DFT results

formula	symmetry	case	experiment	method	remark	result
Mg2STe	P3m1	neutral S vacancy, 36-atom cell	-	r2SCAN meta-GGA	-	mean outward shift of the defect site's first shell of neighbours -0.093 Å; largest shift of a host atom 0.492 Å
greenockite (cadmium monosulfide)	-	(11-20)-oriented surface, film thickness 8.4 Å	bulk CdS (P63mc): band gap = 2.4 eV (295 K)	GGA-PBE	-	computed band gap 1.8 eV
macedonite (lead(II) titanate)	-	-	volume = 12.62 Å³/atom (298 K, diffraction)	GGA-PBEsol	-	volume 13 Å³/atom
trimagnesium diphosphide	Pn-3m	-	volume = 20.75 Å³/atom (diffraction)	GGA-PBEsol	-	volume 21 Å³/atom
TiSi3O8	P2/m	neutral Ti vacancy, 48-atom cell, from the pure elements	-	SevenNet-l3i5 (machine-learned potential)	-	formation energy 12.8 eV
cobalt tungsten phosphide (CoWP)	Pnma	(001)-oriented surface, film thickness 10.1 Å	-	r²SCAN+rVV10	-	density of states within about 0.2 eV of the Fermi level 0.586 states/eV per atom
marcasite FeS2	Pnnm	neutral Cu interstitial, 24-atom cell	-	r2SCAN meta-GGA	-	largest shift of a host atom 0.240 Å
Bi2Sb2SeS2Te3	-	sheet	-	GGA-PBE	-	electron affinity 4.7 eV
intermetallic CaAg	Cmcm	(010)-oriented surface, film thickness 11.4 Å	-	DFT-LDA	-	work function 1.9 eV
AlBGaInP4	Pm	-	-	SCAN	doubtful: it includes the strain energy of another functional's geometry	energy of mixing from InGa2AlP4 and InB2AlP4 in the Amm2 structure 22.88 meV/atom
TaNb6N7	P-6m2	-	-	GGA-PBE	-	lattice constant a 2.959 Å; lattice constant c 20.20 Å
Al4As4In3P3	R3m	-	-	GGA-PBEsol	-	computed widest gap near the Fermi level 0.848 eV; computed gap between filled and empty levels 0.848 eV